{"compound": "magnetite (ferrosoferric oxide)", "method": "PBE+U", "net spin moment [Bohr magnetons per atom]": 0.57, "experiment": "saturation moment per atom 0.581 μB (magnetite)"}
{"compound": "orthorhombic HfTi₂TaO₈", "space_group": "No. 65", "method": "DFT (LDA)", "net spin moment [Bohr magnetons per atom]": 0.00}
{"compound": "monoclinic MnFeP₈", "space_group": "No. 9", "method": "DFT (PBE)", "net spin moment [Bohr magnetons per atom]": 0.10}
{"compound": "orthorhombic Zr₂Mo₂InTe₈", "space_group": "No. 44", "system": "ε_biax = -0.5% in the (001) plane", "method": "DFT (PBEsol)", "net spin moment [Bohr magnetons per atom]": 0.00}
{"compound": "NiFe", "space_group": "P-6m2", "method": "DFT (PBE)", "net spin moment [Bohr magnetons per atom]": 1.53, "experiment": "NiFe (alloy, Fm-3m): saturation moment per atom 1.64 μB (magnetic induction)"}
{"compound": "tetragonal HfZrCrN₃", "space_group": "No. 107", "method": "DFT (PBE)", "net spin moment [Bohr magnetons per atom]": 0.42}
{"compound": "orthorhombic K₂Mn₂F₇", "space_group": "No. 74", "method": "DFT (r2SCAN)", "net spin moment [Bohr magnetons per atom]": 0.82}
{"compound": "tetragonal IrCo₂Ag", "space_group": "No. 123", "method": "LDA (VWN)", "net spin moment [Bohr magnetons per atom]": 1.12}
{"compound": "rhombohedral CaFe₂HfO₆", "space_group": "No. 155", "system": "P = 1.5 GPa", "method": "DFT (PBEsol)", "net spin moment [Bohr magnetons per atom]": 0.57}
{"compound": "monoclinic WVO₄", "space_group": "No. 14", "method": "DFT (PBE)", "net spin moment [Bohr magnetons per atom]": 0.39}
{"compound": "CrNiAs", "space_group": "P-62m", "system": "+2.25% shear strain between [11-20] and [1-100]", "method": "revPBE", "net spin moment [Bohr magnetons per atom]": 1.05, "experiment": "unstrained CrNiAs (P-62m): saturation moment per atom 0.3713 μB (powder, 4.2 K, SQUID magnetometry)"}
{"compound": "Fe4GeO8", "space_group": "P-1", "method": "PBE+U", "net spin moment [Bohr magnetons per atom]": 0.00}
{"compound": "tetragonal CdFe₂O₄ (cadmium iron oxide)", "space_group": "No. 141", "method": "PBEsol+U", "net spin moment [Bohr magnetons per atom]": 0.00}
{"compound": "VS₂ (vanadium(IV) sulfide)", "system": "isolated sheet, in the unit cell of VSe₂", "method": "hybrid DFT (HSE06)", "net spin moment [Bohr magnetons per atom]": 0.33}
{"compound": "VSSe", "space_group": "P-6m2", "method": "PBE+D3(BJ)", "net spin moment [Bohr magnetons per atom]": 0.25}
{"compound": "hexagonal Ta₂Ni₃Ge", "space_group": "No. 194", "method": "DFT (PBE)", "net spin moment [Bohr magnetons per atom]": 0.00}
{"compound": "FeSnS3", "space_group": "R3m", "method": "vdW-DF-C09", "remark": "not the ground state", "net spin moment [Bohr magnetons per atom]": 0.27}
{"compound": "awaruite (FeNi₃)", "system": "+1.5% [111] uniaxial strain", "method": "DFT (PBEsol)", "net spin moment [Bohr magnetons per atom]": 1.19, "experiment": "unstrained FeNi3 (Cu3Au type, Pm-3m): saturation moment per atom 1.2 μB (0 K, ordered state)"}
{"compound": "cubic double perovskite strontium iron molybdate", "system": "P = 2 GPa", "method": "vdW-DF-cx", "net spin moment [Bohr magnetons per atom]": 0.40, "experiment": "Sr2FeMoO6 (double perovskite, I4/m) at ambient pressure: saturation moment per atom 0.36 μB"}
{"compound": "L21 MnCo₂Ge", "method": "DFT (r2SCAN)", "net spin moment [Bohr magnetons per atom]": 1.26, "experiment": "saturation moment per atom 1.27 μB (low temperature compared to Tc, SQUID magnetometry)"}
{"compound": "Li6CoCl8", "space_group": "Fm-3m", "method": "DFT (PBE)", "net spin moment [Bohr magnetons per atom]": 0.20}
{"compound": "orthorhombic Fe₂CoPt₂Ru₃", "space_group": "No. 25", "system": "in the unit cell of Fe₂CoPt₂Ni₃", "method": "DFT (PBEsol)", "remark": "doubtful", "net spin moment [Bohr magnetons per atom]": 0.67}
{"compound": "cubic Ni₂CoSn", "space_group": "No. 225", "method": "rSCAN", "net spin moment [Bohr magnetons per atom]": 0.48}
{"compound": "GdInN2", "space_group": "R-3m", "method": "WC", "net spin moment [Bohr magnetons per atom]": 1.75}
{"compound": "tetragonal RbZrFeAs₂", "space_group": "No. 119", "system": "AFM, alternating (101) planes", "method": "DFT (PBE)", "net spin moment [Bohr magnetons per atom]": 0.00}
{"compound": "tetragonal Li₄VH₄", "space_group": "No. 87", "method": "DFT (r2SCAN)", "remark": "not the ground state", "net spin moment [Bohr magnetons per atom]": 0.33}
{"compound": "trigonal FeRhNi₂", "space_group": "No. 156", "method": "DFT (PBEsol)", "net spin moment [Bohr magnetons per atom]": 1.14}
{"compound": "cubic Tm₄MgHgS₈", "space_group": "No. 216", "method": "DFT (LDA)", "net spin moment [Bohr magnetons per atom]": 0.54}
{"compound": "BaRbFe4As4", "space_group": "Cmmm", "system": "spins alternating (001) planes", "method": "DFT (LDA)", "net spin moment [Bohr magnetons per atom]": 0.00}
{"compound": "orthorhombic CsFeS₂", "space_group": "No. 71", "method": "r²SCAN+rVV10", "net spin moment [Bohr magnetons per atom]": 0.00}
{"compound": "MoCoZn2", "space_group": "P4/mmm", "method": "RPBE", "net spin moment [Bohr magnetons per atom]": 0.43}
{"compound": "orthorhombic CdZnV₂O₇", "space_group": "No. 46", "method": "PBE+U", "net spin moment [Bohr magnetons per atom]": 0.00}